Task: estimate the MGGAC result for PdTa4 [I4/m, tetragonal].
Answer: density of states N(E) averaged over approximately EF ± 0.2 eV 0.813 states/eV per atom

Q: What does GGA-PBEsol give for PdIr3Mn [Imm2, orthorhombic] (remark: not the ground state)?
A: The density of states N(E) averaged over approximately EF ± 0.2 eV is 1.089 states/eV per atom, the DOS spin polarization near EF is 13.34 % and the maximum atom-resolved spin moment is 1.911 Bohr magnetons.

Task: estimate the GFN1-xTB (tight binding) result for AlB3As4 [R3m, rhombohedral] (+3% uniaxial strain along [1-100], other dimensions held).
Answer: density of states N(E) averaged over approximately EF ± 0.2 eV 0.030 states/eV per atom, strain energy per atom 8.708 meV/atom and longitudinal stress in uniaxial tension (+) or compression (−) 6.124 GPa

Q: What does GGA-PBEsol give for SnIrCoMg [F-43m, cubic] (on the lattice of MgRuIrSn)?
A: The density of states N(E) averaged over approximately EF ± 0.2 eV is 0.485 states/eV per atom, the mean Fermi velocity ⟨vF⟩ is 4.043 10⁵ m/s, the DOS spin polarization near EF is 43.20 %, the modulus of rigidity (Hill average) is 41.74 GPa, the polycrystalline Young's modulus (Hill) is 113.6 GPa and the C11 is 152.7 GPa.

Task: estimate the r²SCAN result for HoTeH [P-6m2, hexagonal] (remark: not the ground state).
Answer: density of states N(E) averaged over approximately EF ± 0.2 eV 1.768 states/eV per atom, mean Fermi velocity ⟨vF⟩ 0.672 10⁵ m/s, DOS spin polarization near EF -87.59 % and maximum atom-resolved spin moment 3.743 Bohr magnetons

Q: What does HSE06 give for Ru2MnSb [Fm-3m, cubic]?
A: The density of states N(E) averaged over approximately EF ± 0.2 eV is 0.321 states/eV per atom, the DOS spin polarization near EF is 63.89 % and the maximum atom-resolved spin moment is 4.154 Bohr magnetons.
In the lab, Ru2MnSb (Fm-3m) shows an ordered moment of 4.4 μB (for Mn, neutron diffraction).

Q: What does HSE06 give for GaCuPdLa [R3m, rhombohedral]?
A: The density of states N(E) averaged over approximately EF ± 0.2 eV is 0.608 states/eV per atom and the mean Fermi velocity ⟨vF⟩ is 5.447 10⁵ m/s.

Q: What does r²SCAN give for SrAg2O2 [P-3m1, trigonal] (on the lattice of Na2SrO2)?
A: The density of states N(E) averaged over approximately EF ± 0.2 eV is 0.270 states/eV per atom, the modulus of rigidity (Hill average) is 36.58 GPa, the polycrystalline Young's modulus (Hill) is 99.89 GPa, the C11 is 169.8 GPa, the C12 is 91.07 GPa and the C13 is 112.8 GPa.

Task: estimate the GGA-PBEsol result for FeCsSb [P4/nmm, tetragonal] (at 4 GPa).
Answer: density of states N(E) averaged over approximately EF ± 0.2 eV 1.018 states/eV per atom and maximum atom-resolved spin moment 1.888 Bohr magnetons

Q: What does r²SCAN give for GaCo3 [Fm-3m, cubic]?
A: The density of states N(E) averaged over approximately EF ± 0.2 eV is 0.819 states/eV per atom, the mean Fermi velocity ⟨vF⟩ is 3.279 10⁵ m/s, the DOS spin polarization near EF is -63.21 % and the maximum atom-resolved spin moment is 2.063 Bohr magnetons.

Q: What does mBEEF give for NiPdCo4 [Cm, monoclinic]?
A: The density of states N(E) averaged over approximately EF ± 0.2 eV is 0.741 states/eV per atom, the DOS spin polarization near EF is -63.97 % and the maximum atom-resolved spin moment is 1.938 Bohr magnetons.

Q: What does r2SCAN+SOC give for Ru4Ti3Mg [R-3m, rhombohedral] (+2% biaxial strain in the (0001) plane)?
A: The density of states N(E) averaged over approximately EF ± 0.2 eV is 0.594 states/eV per atom, the strain energy per atom is 10.15 meV/atom and the mean biaxial stress (tension positive) is 5.691 GPa.